DFT results

| crystal | space group | case | functional | remark | result | measured |
|---|---|---|---|---|---|---|
| Ga2AsN3 | R3, #146 | - | PBEsol | - | volume 12.5 Å³ per atom | - |
| bcc Cs | - | biaxially strained by +3% in the (111) plane, cell otherwise fixed | LDA | - | density of states within about 0.2 eV of the Fermi level 1.272 states/eV per atom; mean Fermi velocity 5.433 10⁵ m/s | - |
| Ga4As3Sb | Pmm2, #25 | - | CHGNet 0.3.0 (machine-learned potential) | - | lowest optical phonon at the zone centre (negative if imaginary) 36.18 cm⁻¹ | - |
| In4AuSb5 (indium gold antimonide) | Cm, #8 | - | PBE | - | density of states within about 0.2 eV of the Fermi level 0.381 states/eV per atom | - |
| ZrSiO4 | F-43m, #216 | at the lattice parameters of TiSiO4 | PBEsol | - | elastic constant C11 170.4 GPa; elastic constant C12 174.4 GPa; elastic constant C44 -3.66 GPa | - |
| rhombohedral perovskite KNbO3 | - | uniaxial strain ∥ [0001]: -1% | PBE | - | energy relative to the unstrained cell 0.885 meV/atom; uniaxial stress, positive in tension -1.867 GPa | - |
| Ag5Cl4Br | I4/mmm, #139 | - | GFN1-xTB (tight binding) | - | volume 22.5 Å³ per atom | - |
| InAlO3 (indium aluminum oxide) | R3m, #160 | (10-10) biaxial strain, ε = -1.5% | PBE | - | lattice constant c 17.88 Å; density 5.694 g/cm³; mean distance to the nearest neighbour 1.940 Å; shortest distance from Al to its first shell of neighbours 1.878 Å; longest distance from Al to its first shell of neighbours 1.903 Å; strain normal to the (10-10) plane 1.423 % | - |
| Pd-Hg-Ag compound Pd2HgAg | C2/m, #12 | - | PBE | - | density 12.54 g/cm³; mean distance to the nearest neighbour 2.850 Å; lattice constant a 9.349 Å; lattice constant b 2.986 Å; lattice constant c 5.042 Å; β of the conventional cell 101.1 ° | - |
| FeO (iron oxide) | R-3m, #166 | - | PBEsol | - | volume 9.2 Å³ per atom | volume = 10.07 Å³/atom (8 K, diffraction) |
| ZrWO5 | Pmn21 | +1.2% biaxial strain in the (010) plane | vdW-DF-cx | - | hole mass (harmonic mean over directions) 2.611 m_e | - |
| SrAl2TiO6 (strontium aluminum titanium oxide) | P4/mmm, #123 | - | PBEsol | - | hole mass (harmonic mean over directions) 0.627 m_e | - |
| H2NiO2 | P-3m1, #164 | (0001) biaxial strain, ε = +1.5% | rev-vdW-DF2 | - | strain normal to the (0001) plane -1.205 % | - |
| ScGaN2 | R-3m | - | PBEsol | - | volume 10.3 Å³ per atom | - |
| Sr2HfSnO6 | I4/m | - | PBEsol | - | density 7.051 g/cm³; mean distance to the nearest neighbour 2.164 Å; lattice constant a 5.703 Å; lattice constant c 8.233 Å; mean distance from the Hf site to its 6 nearest neighbours 2.067 Å | - |
| high quartz (SiO2) | - | (10-10) biaxial strain, ε = -2.4% | non-SCC DFTB (tight binding) | - | volume 12.7 Å³ per atom | unstrained SiO2 (P6222): volume = 13.23 Å³/atom (diffraction) |
| WC-type MoP | - | - | WC | - | volume 14.2 Å³ per atom | volume = 14.35 Å³/atom (diffraction) |
| WMoS2Se2 | P3m1 | -0.75% biaxial strain in the (0001) plane | PBE+D3(BJ) | - | volume 18.3 Å³ per atom | - |
| MgCdS2 (magnesium cadmium sulfide) | R-3m, #166 | biaxially strained by +1.5% in the (0001) plane, cell otherwise fixed | PBE | - | hole mass (harmonic mean over directions) 0.710 m_e; energy relative to the unstrained cell 4.123 meV/atom; mean in-plane stress, positive in tension 2.441 GPa | - |
| Ga6PAs2Sb3 | Pm, #6 | uniaxial strain ∥ [010]: -0.5% | PBEsol | - | longest distance from P to its first shell of neighbours 2.462 Å | - |
| 1T-TaSe2 | P-3m1 | - | LDA | - | volume 20.5 Å³ per atom | TaSe2 (P63/mmc): volume = 21.58 Å³/atom (diffraction) |
| GaSe | - | sheet, +3% uniaxial strain in its plane, at right angles to a shortest lattice vector | r2SCAN+D3(BJ)-ATM | - | lowest optical phonon at the zone centre (negative if imaginary) 57.01 cm⁻¹ | - |
| Y4SbO4Cl | C2/m, #12 | - | SevenNet-l3i5 (machine-learned potential) | without LO-TO splitting | top optical phonon 494 cm⁻¹ | - |
| CLYC (Cs2LiYCl6) | - | uniaxial strain ∥ [110]: +2% | LDA | - | mean electron mass 1.37 electron masses | - |
| L12-ordered Cu3Ag | - | - | PBEsol | without LO-TO splitting | top optical phonon 233 cm⁻¹ | - |
| cubic Ag2O | Pn-3m, #224 | - | LDA | - | volume 16.7 Å³ per atom | volume = 17.50 Å³/atom (diffraction) |
| Ag2CuO3 (silver copper oxide) | C2/c, #15 | uniaxial strain ∥ [100]: +3% | MACE-MPA-0 (machine-learned potential) | - | volume 13.6 Å³ per atom | - |
| ZrNb3C2N2 | P-3m1, #164 | P-3m1 chemical order, 25% hetero-pairs | LAK | - | density of states within about 0.4 eV of the Fermi level 0.335 states/eV per atom | - |
| LiScSTe | Pmm2, #25 | - | PBEsol | doubtful | shear modulus (Hill average) 31.11 GPa; Young's modulus (Hill average) 78.49 GPa; Poisson's ratio (Hill average) 0.261; longitudinal speed of sound in a polycrystal 4.876 km/s; transverse speed of sound in a polycrystal 2.771 km/s; elastic Debye temperature 328.9 K | - |
| GaSc2N3 | P3m1 | - | PBE | - | static permittivity 13.9 | - |
| CoBr2 (cobalt bromide) | - | 2D sheet | LDA | - | largest spin moment on one atom 2.274 μB | - |
| MnRh2O4 (manganese rhodium oxide) | Fd-3m, #227 | - | PBEsol | - | lattice constant a 8.540 Å; density 6.925 g/cm³; mean distance to the nearest neighbour 2.023 Å; shortest distance from Rh to its first shell of neighbours 2.044 Å; longest distance from Rh to its first shell of neighbours 2.044 Å | a = 8.613 Å (spinel) |